First-principles data

| compound | space group | system | experimental value | functional | remark | volume [Å³/atom] |
|---|---|---|---|---|---|---|
| rhombohedral CS14 | R-3m, rhombohedral | +3% (0001) biaxial strain | unstrained CS14 (R-3m): volume 25.30 Å³/atom (diffraction) | PET-OMAD-S+D3(BJ) (machine-learned potential) | - | 23.5 |
| monoclinic ordered Cd0.5Hg0.5S0.75Se0.25 | Pm, monoclinic | - | - | hybrid DFT (HSE06) | - | 26.6 |
| monoclinic C8H4N2S2 | P21/c, monoclinic | - | volume 11.69 Å³/atom (153 K, diffraction) | rVV10 | - | 11.5 |
| monoclinic CdMnTe2 | Cm, monoclinic | -1% (001) biaxial strain | - | DFT (PBEsol) | - | 31.4 |
| CsBiS2 | R3m | - | - | hybrid DFT (HSE06) | - | 30.6 |
| VP | I41md | - | VP (P63/mmc): volume 13.62 Å³/atom (diffraction) | DFT (r2SCAN) | - | 13.2 |
| triclinic C8H6N2O2S4 | P-1, triclinic | 3 GPa | C8H6N2O2S4 (P-1) at ambient pressure: volume 12.81 Å³/atom (298 K, diffraction) | rVV10 | - | 10.7 |
| tetragonal ordered Hg0.2Mg0.8S | I-4, tetragonal | uniaxial strain ε = +3% along [110] | - | CHGNet 0.3.0 (machine-learned potential) | - | 24.1 |
| tetragonal MoTlOF2 | P4/mmm, tetragonal | - | - | SevenNet-l3i5 (machine-learned potential) | - | 16.2 |
| rhombohedral Pb3Cd2S3Te2 | R3m, rhombohedral | uniaxial strain ε = +1.5% along [1-100] | - | PET-MAD-S 1.6 (machine-learned potential) | - | 27.2 |
| tetragonal Pb4SnSe3Te2 | I4mm, tetragonal | +2% (001) biaxial strain | - | GFN1-xTB (tight binding) | - | 28.0 |
| monoclinic Mn2Co2Al7 | C2/m, monoclinic | -1% (001) biaxial strain | - | DFT (PBEsol) | - | 13.0 |
| tetragonal Ti2Ir2In | P4/mbm, tetragonal | - | - | DFT (r2SCAN) | - | 16.6 |
| tetragonal NbTe4 | P4/mcc, tetragonal | -0.75% (100) biaxial strain | unstrained NbTe4 (P4/mcc): volume 28.88 Å³/atom (diffraction) | N12 | - | 28.0 |
| orthorhombic ordered In0.75Ga0.25As0.5Sb0.5 | Pmm2, orthorhombic | - | - | PET-OMat-S (machine-learned potential) | - | 31.4 |
| orthorhombic PdPtSi2 | Pmc21, orthorhombic | - | - | vdW-DF-C09 | - | 15.0 |
| BaAuBi | P63/mmc | - | volume 31.84 Å³/atom (diffraction) | SCAN | - | 32.4 |
| cubic SbTl3 | Pm-3m, cubic | - | - | DFT (r2SCAN) | - | 30.3 |
| tetragonal CaNiO2 | P4/mmm, tetragonal | - | - | PET-OMat-S (machine-learned potential) | - | 11.9 |
| monoclinic TaNb2BiO10 | Cm, monoclinic | 8 GPa | - | SevenNet-0 (machine-learned potential) | - | 13.3 |
| monoclinic ordered Cs0.5Rb0.5IO3 | Pm, monoclinic | - | - | MACE-MPA-0+D3(BJ) (machine-learned potential) | - | 19.9 |
| cubic Au2ZnGa3 | Pn-3m, cubic | - | - | DFT (PBEsol) | - | 18.4 |
| rhombohedral Cu3AuSn6 | R-3m, rhombohedral | - | - | HSEsol | - | 21.0 |
| Mg4SnSiO8 | P3m1 | -2% uniaxial strain along [1-100] | - | rigid-ion Morse (force field) | doubtful: this method may have relaxed the cell to another structure than the given one | 11.5 |
| TiMnIrRu | P42/mmc | - | - | DFT (r2SCAN) | - | 14.1 |
| rhombohedral Co4PtRh3 | R3m, rhombohedral | - | - | DFT (PBEsol) | - | 12.4 |
| NiAs-type AlAs | P63/mmc, hexagonal | - | AlAs (F-43m): volume 22.67 Å³/atom (diffraction) | DFT-LDA | - | 17.8 |
| tetragonal In4NPAs2 | P-4m2, tetragonal | - | - | DFT (r2SCAN) | - | 24.0 |
| Ta4Mo3 | C2/m | - | - | PET-OMAD-S (machine-learned potential) | - | 16.5 |
| tetragonal Sc3Au2In | P4/mmm, tetragonal | - | - | DFT (PBEsol) | - | 19.8 |
| trigonal SnSi5 | P-3m1, trigonal | - | - | GFN1-xTB (tight binding) | - | 23.3 |
| monoclinic C2H8MnN2O4Te2 | P21/c, monoclinic | 8 GPa | - | r2SCAN+rVV10 | - | 10.6 |